{"compound": "SnGeO2", "space_group": "Pmn21", "method": "rev-vdW-DF2", "ΔHf [eV per atom]": -1.31}
{"compound": "antifluorite lithium sulfide", "system": "+3.6% biaxial strain in the (110) plane, other dimensions held", "method": "GW (G0W0 from LDA)", "calculated direct gap Eg,dir [eV]": 5.536}
{"compound": "GeSiN2O", "space_group": "Cm", "system": "+1.5% uniaxial strain along [010]", "method": "GGA-PBE", "mean atomic volume [Å^3/atom]": 13.3}
{"compound": "SrZn2", "space_group": "Fd-3m", "measured": "SrZn2 (Imma): volume 24.28 Å³/atom (diffraction)", "method": "revPBE", "mean atomic volume [Å^3/atom]": 24.1}
{"compound": "Y4SiO8", "space_group": "C2/m", "system": "at 1.5 GPa", "method": "r²SCAN", "D_calc [g/cm³]": 4.832, "mean nearest-neighbour (NN) spacing [Å]": 2.021, "average distance from the Y site to the atoms in its nearest-neighbour shell [Å]": 2.257}
{"compound": "Ta3VO10", "space_group": "Pm", "method": "GGA-PBE", "remark": "doubtful", "effective mass of electrons [mₑ]": 2.90}
{"compound": "indium suboxide", "space_group": "Pn-3m", "system": "at 2 GPa", "method": "r²SCAN", "mean atomic volume [Å^3/atom]": 20.6}
{"compound": "Re3B", "space_group": "Cmcm", "system": "+1% uniaxial strain along [100]", "method": "GGA-PBE", "DOS near EF (about ±0.2 eV) [states/eV per atom]": 0.570, "elastic strain energy [meV atom⁻¹]": 1.815, "uniaxial stress (+ tensile, − compressive) [GPa]": 4.264}
{"compound": "CSi3O8", "space_group": "P3m1", "method": "GGA-PBEsol", "calculated Eg [eV]": 5.06}
{"compound": "ordered NiSi0.25Ge0.75", "space_group": "Pm", "system": "-0.8% biaxial strain in the (100) plane", "method": "GGA-PBEsol", "mean atomic volume [Å^3/atom]": 12.7}
{"compound": "TaZrN2", "space_group": "P3m1", "method": "MACE-MPA-0 (machine-learned potential)", "remark": "doubtful: it relaxed to a cell whose proportions differ from the given one's by over 8%", "lowest ω_opt(Γ) (< 0 if imaginary) [cm-1]": 56.03}
{"compound": "MgCdZn2O4", "space_group": "Amm2", "system": "-1.6% uniaxial strain along [010]", "method": "GGA-PBEsol", "remark": "without LO-TO splitting", "highest optical phonon frequency at Γ [cm-1]": 573}
{"compound": "Ag2BiAsS4", "space_group": "C2/m", "method": "GGA-PBE", "remark": "doubtful: it includes the strain energy of another functional's geometry", "ΔHf [eV per atom]": -0.10}
{"compound": "CaLaNi2O6", "space_group": "Fm-3m", "method": "GGA-PBEsol", "largest local magnetic moment (spin contribution) [Bohr magnetons]": 0.313}
{"compound": "LuTiSi2O7", "space_group": "C2/c", "method": "r²SCAN", "ΔHf [eV per atom]": -3.27}
{"compound": "IrCoGeSi", "space_group": "P21", "system": "+1.5% uniaxial strain along [100], other dimensions held", "method": "GGA-PBE", "remark": "doubtful", "DOS near EF (about ±0.2 eV) [states/eV per atom]": 0.274}
{"compound": "wurtzite zinc sulfide", "space_group": "P63mc", "system": "started as wurtzite", "method": "GGA-PBEsol", "energy per atom referenced to the R3m structure [meV atom⁻¹]": 1.49}
{"compound": "ScGaO3", "space_group": "R32", "system": "on the lattice of InGaO3", "method": "HSEsol", "calculated Eg [eV]": 5.07}
{"compound": "Ba2PbTiO6", "space_group": "P4/mmm", "system": "at 8 GPa", "method": "vdW-DF", "mean atomic volume [Å^3/atom]": 14.4}
{"compound": "B1 rubidium chloride", "measured": "band gap 8.5 eV", "method": "GGA-PBE", "calculated direct gap Eg,dir [eV]": 4.739}
{"compound": "SiZrO4", "space_group": "P21", "measured": "SiZrO4 (zircon, I41/amd): density 4.68 g/cm³ (298 K, approximate)", "method": "GGA-PBE", "D_calc [g/cm³]": 4.943, "mean nearest-neighbour (NN) spacing [Å]": 1.796, "a [Å]": 5.045, "cell length b [Å]": 4.840, "c lattice constant [Å]": 5.085, "conventional unit cell angle β [°]": 97.34}
{"compound": "InGaSe2", "space_group": "R3m", "method": "r2SCAN+rVV10", "lowest ω_opt(Γ) (< 0 if imaginary) [cm-1]": 45.92}
{"compound": "ordered Hf0.5Ti0.5I4", "space_group": "C2", "method": "MACE-MPA-0+D3(BJ) (machine-learned potential)", "lowest ω_opt(Γ) (< 0 if imaginary) [cm-1]": 25.69}
{"compound": "BaCaTi2O6", "space_group": "I-42m", "system": "+1.2% biaxial strain in the (100) plane", "method": "rigid-ion Morse (force field)", "remark": "doubtful", "elastic strain energy [meV atom⁻¹]": 3.762, "mean biaxial stress (tension positive) [GPa]": 4.057}